Computed values

compound  symmetry  theory  shear modulus G [GPa]  Young's modulus E [GPa]  negative ratio of transverse to axial strain  ρ [g/cc]  hydrostatic bulk modulus [GPa]  A^U  experiment
MgTi3V5O16  P1  r2SCAN+U  68.5  175  0.28  4.11  123  0.59  -
MnRh₃Zn₄  P4/mmm  r²SCAN  70.8  185  0.31  9.58  158  1.4  -
MgZn₂S₃  Imm2  r²SCAN  29.1  76.9  0.32  3.38  71.4  1.0  -
GeSeS  P2₁/c  r2SCAN+rVV10  10.3  25.9  0.25  3.95  16.1  4.4  GeSeS (β): density = 3.6 g/cm³ (phase obtained by shock compression)
Pd₄Au₃Sn₂  C2/m  r²SCAN  33.1  92.5  0.40  13.6  148  1.1  -
NiInSe2  Cc  r²SCAN  17.7  48.2  0.36  5.73  58.1  1.7  -
Ba₈PdPt₂Au  P2/m  r²SCAN  8.9  23.4  0.32  5.47  21.4  0.86  -
Ni3Ge  I4/mmm  r²SCAN  73.4  198  0.35  9.35  214  0.88  -
Ca₂MnNi₃Ge₄  P-4m2  r²SCAN  45.9  119  0.29  6.00  95.4  0.28  -
Y₃AgIn₃Ge₂  P-62m  r²SCAN  34.5  90.0  0.30  6.98  76.3  0.35  -
GdB₂C₂  P4/mbm  r²SCAN  131  316  0.21  6.44  158  0.94  -
Ti₃NiIr₂In₂Al  Amm2  r²SCAN  81.3  210  0.29  9.79  165  0.13  -
ScTi₂N₂  Immm  r²SCAN  133  321  0.21  4.54  177  0.21  -
Li3SbO4  P2/c  r²SCAN  64.1  158  0.23  4.55  96.4  1.1  -
MnRh₃As₄  Pm  r²SCAN  62.7  160  0.28  8.78  117  0.24  -
Sc₃AgIn₂  P4/mmm  r²SCAN  34.0  89.0  0.31  6.06  76.8  2.4  -
Sr₂Ag₃Sn  Pmc2₁  r²SCAN  18.7  49.3  0.32  6.43  43.9  0.58  -
zircon-type scandium orthovanadate  -  r²SCAN  47.2  129  0.37  3.78  164  1.9  density = 3600 kg/m³, bulk modulus = 178 GPa (zircon, 300 K, high-pressure powder XRD)
ScTi₂Ni₂  P4/mbm  r²SCAN  34.6  95.4  0.38  5.63  129  0.82  -
Pt4CuZn5  P4/mmm  r²SCAN  60.9  164  0.35  14  178  1.8  -
PdIr5S8  F-43m  r²SCAN  31.5  88.4  0.40  9.12  151  0.16  -
RuIr₈  I4/mmm  r²SCAN  244  603  0.23  21.4  376  0.18  -
YGe₂  Cmcm  r²SCAN  49.9  124  0.24  6.03  77.3  0.77  -
(H5O2)(BF4)  P21/c  r2SCAN+rVV10  9.6  24.9  0.30  1.96  20.3  0.42  -
SrLaTa₂O₃N₃  P1  r²SCAN  93.7  237  0.27  8.52  167  1.1  -
Ca₂MnTaO₆  P2₁/m  r2SCAN+U  85.4  217  0.27  5.80  156  0.30  CaMn0.5Ta0.5O3 (alloy, orthorhombic perovskite, Pnma): density = 5.811 g/cm³ (X-ray density)
La₅Sc₃  Cmmm  r²SCAN  17.5  44.5  0.27  5.36  31.8  2.4  -
Ba2Rh2Si  C2/c  r²SCAN  15.2  41.1  0.35  6.76  42.8  0.97  -
Eu₂H₃Br  P-3m1  r²SCAN  26.4  65.5  0.24  6.36  41.4  0.89  -
MgTa₃Ru₄  Pmmm  r²SCAN  110  285  0.30  13.1  237  0.04  -
Au₃Sn₄  C2/m  r²SCAN  16.9  47.3  0.40  10.5  79.8  0.75  -
La4Pt2Au3  P-3m1  r²SCAN  18.9  52.1  0.38  11.5  62.3  1.2  -